Calculated properties

HfZn4GeSi2N8 in P1, triclinic; vdW-DF-cx; average volume per atom 11.4 A^3/atom
hcp Co in P6_3/mmc, hexagonal; GGA-PBEsol; average volume per atom 10.3 A^3/atom; vs experimental value: volume 11.08 Å³/atom (diffraction)